- K2MgPbTe4 (#121): GGA-PBEsol bulk modulus B 19 GPa
- A-La2O3: r²SCAN bulk modulus B 122 GPa; vs expt.: bulk modulus 113 GPa (powder, high-pressure equation of state)
- Hf2ZrC2 (#166): PET-OMAD-S (machine-learned potential) bulk modulus B 159 GPa
- SrCoIn2 (Cmcm): PET-OMat-S (machine-learned potential) bulk modulus B 47 GPa
- CuAg3In2 (P1): PET-OMat-S (machine-learned potential) bulk modulus B 75 GPa
- Pb4Si3C (#156): HSE12 bulk modulus B 57 GPa
- Ba2Ag2In (Immm): PET-MAD-S 1.6 (machine-learned potential) bulk modulus B 31 GPa
- B2NP (#156): PET-OMAD-S (machine-learned potential) bulk modulus B 214 GPa
- PtAu3Al8 (#221): PET-MAD-S 1.6 (machine-learned potential) bulk modulus B 105 GPa
- BaAl2PtSi (#107): GGA-PBEsol bulk modulus B 86 GPa
- Cd6S3Se2Te (#115): GGA-PBEsol bulk modulus B 54 GPa
- HfTiVN3 (#44): GGA-PBEsol bulk modulus B 288 GPa
- MgAl3O (#221): MACE-MPA-0 (machine-learned potential) (remark: doubtful: the cell is unstable against strain in DFT) bulk modulus B 241 GPa
- Ti3Mo3AgAl (#146): PET-MAD-S 1.6 (machine-learned potential) bulk modulus B 156 GPa
- orthorhombic FeS2: GGA-PBEsol bulk modulus B 174 GPa; vs expt.: bulk modulus 146.5 GPa (marcasite, 298 K, DAC XRD compression)
- BiSbTe3 (#8): rVV10 bulk modulus B 32 GPa
- RbSr2TlI6 (#146): GGA-PBEsol bulk modulus B 15 GPa
- CdHgZn4S6 (#156): PET-OMat-S+D3(BJ) (machine-learned potential) bulk modulus B 68 GPa
- Sr2CaB2O6 (#12): GGA-PBEsol bulk modulus B 98 GPa
- Ni2SnSb (#187): PET-OMat-S (machine-learned potential) bulk modulus B 113 GPa
- La2AuAl7 (#115): MACE-MPA-0 (machine-learned potential) bulk modulus B 83 GPa
- CuInSTe (#24): r²SCAN bulk modulus B 59 GPa
- TaNbCo10 (#12): SevenNet-l3i5 (machine-learned potential) bulk modulus B 195 GPa
- In3GaSb4 (#215): GGA-PBEsol bulk modulus B 45 GPa